First-principles data

| compound | space group | system | method | remark | result | expt. |
|---|---|---|---|---|---|---|
| InGaSSe | P63mc, no. 186 | - | PBE+D3(BJ) | - | lattice constant a 3.802 Å; lattice constant c 16.15 Å; density 4.856 g/cm³; mean distance to the nearest neighbour 2.512 Å; mean spacing of the layers 8.075 Å | - |
| rutile VO2 | P42/mnm | - | DFT-PBE | - | lattice constant a 4.582 Å; lattice constant c 2.839 Å | a = 4.54 Å (rutile, X-ray diffraction) |
| ScAlN2 | R-3m | O substituting for N, 1 in 14 | DFT-PBE | - | lattice constant a 3.047 Å; lattice constant c 14.87 Å; mean distance from the doped site to its 6 nearest neighbours 2.211 Å; change in volume per atom -0.323 % | - |
| GeSb2Se2Te2 | R3m | Bi substituting for Ge, 1 in 4 | rev-vdW-DF2 | - | lattice constant a 4.194 Å; lattice constant c 39.84 Å; mean distance from the doped site to its 3 nearest neighbours 2.877 Å; change in volume per atom 2.224 % | - |
| Si | R-3m, no. 166 | point defect P_Si, 1-in-32 doping, with -2.4% equibiaxial strain parallel to (111) | DFT-PBEsol | - | lattice constant a 3.751 Å; lattice constant c 9.520 Å; mean distance from the doped site to its 4 nearest neighbours 2.308 Å; change in volume per atom -0.056 % | - |
| Hf4Zr4C3N5 | P1, no. 1 | - | DFT-PBEsol | - | lattice constant a 3.231 Å; lattice constant b 5.601 Å; lattice constant c 11.20 Å | - |
| SnPtSe4 | C2/m, no. 12 | - | PBE+D3(BJ) | - | lattice constant a 12.75 Å; lattice constant b 3.810 Å; lattice constant c 6.577 Å; density 7.596 g/cm³; mean distance to the nearest neighbour 2.564 Å; β of the conventional cell 120.5 ° | - |
| Al2AsSb | R3m, no. 160 | - | DFT-PBE | - | lattice constant a 4.230 Å; lattice constant c 20.77 Å | - |
| MoSSe | Cm, no. 8 | point defect Cr_Mo (next to 2 S and 4 Se), 1 out of 8 | PBE+D3(BJ) | doubtful | lattice constant a 25.47 Å; lattice constant b 3.200 Å; lattice constant c 5.537 Å; mean distance from the doped site to its 6 nearest neighbours 2.402 Å; change in volume per atom -0.968 % | - |
| cementite-type Pd3P | - | - | DFT-PBEsol | - | lattice constant a 6.011 Å; lattice constant b 7.388 Å; lattice constant c 5.141 Å; density 10.19 g/cm³; mean distance to the nearest neighbour 2.316 Å; shortest distance between two atoms 2.304 Å | a = 5.971, b = 7.445, c = 5.166 Å (diffraction, on the paper's own axes), density = 10.275 g/cm³ (x-ray) |
| Si2CGe | P-4m2, no. 115 | point defect Bi_Ge, 12.5% Bi substitution | DFT-PBEsol | - | lattice constant a 3.455 Å; lattice constant c 5.117 Å; mean distance from the doped site to its 4 nearest neighbours 2.554 Å; change in volume per atom 2.459 % | - |
| PdSeS | P21/c, no. 14 | point defect Br_Se, 1 out of 8 | DFT-PBEsol | - | lattice constant a 5.586 Å; lattice constant b 5.687 Å; lattice constant c 7.440 Å; mean distance from the doped site to its 3 nearest neighbours 2.615 Å; change in volume per atom -1.256 % | - |